Crystal; Symmetry; Case; Functional; Remark; top zone-centre optical mode [cm⁻¹]; experiment
Sc2NbSbO8; #8; -; r2SCAN; without LO-TO splitting; 869; -
PbSrSb4O12; #162; -; SevenNet-l3i5 (machine-learned potential); without LO-TO splitting; 645; -
Föppl-structure LiO; -; [11-20] axis strained uniaxially by +1%; PBEsol; without LO-TO splitting; 829; unstrained LiO (P63/mmc): highest zone-centre phonon = 790 cm⁻¹ (powder, Raman)
AlAg; #166; same cell size and shape as AlCu; SevenNet-0 (machine-learned potential); without LO-TO splitting; 437; -
B8 AlAs; -; -; PET-OMat-S (machine-learned potential); without LO-TO splitting; 325; AlAs (zinc blende, F-43m): highest zone-centre phonon = 363 cm⁻¹ (Raman)
CV2; #164; (0001)-plane biaxial strain: +2.25%, cell clamped out of plane; MACE-MPA-0 (machine-learned potential); without LO-TO splitting; 524; -
zinc-blende ZnO; -; -; PET-MAD-S 1.6+D3(BJ) (machine-learned potential); without LO-TO splitting; 397; ZnO (P63mc): highest zone-centre phonon = 551.7 cm⁻¹ (single crystal, 10 K, inelastic neutron scattering)
MoSTe; #160; -; PET-MAD-S 1.6+D3(BJ) (machine-learned potential); without LO-TO splitting; 390; -
GeSi2O6; #5; [001] axis strained uniaxially by +1%; rigid-ion Morse (force field); without LO-TO splitting; 1051; -
trigonal Se; P3221; -; PET-MAD-S 1.6+D3(BJ) (machine-learned potential); "doubtful: it relaxed to a cell whose proportions differ from the given one's by over 8%; without LO-TO splitting"; 220; highest zone-centre phonon = 237 cm⁻¹ (trigonal selenium, single crystal, A1, Raman)
NbWTaSi6; #42; -; MACE-MPA-0 (machine-learned potential); without LO-TO splitting; 385; -
Li3AgCl4; #166; -; SevenNet-l3i5+D3(BJ) (machine-learned potential); without LO-TO splitting; 404; -
SnGeO4; Cmmm; +0.5% biaxial strain in the (001) plane; rigid-ion Morse (force field); without LO-TO splitting; 906; -
zinc-blende ZnSe; #216; -; LDA; without LO-TO splitting; 220; highest zone-centre phonon = 205 cm⁻¹ (zinc blende, powder, 300 K, Raman scattering)
ScGaO3; #155; same cell size and shape as InGaO3; SevenNet-l3i5 (machine-learned potential); without LO-TO splitting; 579; -
C; #227; biaxially strained by +3.6% in the (001) plane; LCBOP (force field); without LO-TO splitting; 1147; unstrained C (diamond, Fd-3m): highest zone-centre phonon = 1332 cm⁻¹ (single crystal, Raman)
ordered In0.5Ga0.5N; #160; -; PBE; without LO-TO splitting; 621; -
YScInN3; #156; -; PBEsol; without LO-TO splitting; 587; -
PbSi2N4; #11; -; GFN1-xTB (tight binding); without LO-TO splitting; 930; -
Mn3ZnN; Pm-3m; -; PBE; "not the ground state; without LO-TO splitting"; 622; -
CoNiAs2; #164; [11-20] axis strained uniaxially by -2.4%; PBE; without LO-TO splitting; 281; -
ω-Nb; P6/mmm; -; GFN1-xTB (tight binding); without LO-TO splitting; 140; -
GaAl5P3As3; #156; biaxially strained by +2% in the (0001) plane; PBEsol; without LO-TO splitting; 447; -
SnS2; -; sheet; TPSS; without LO-TO splitting; 358; -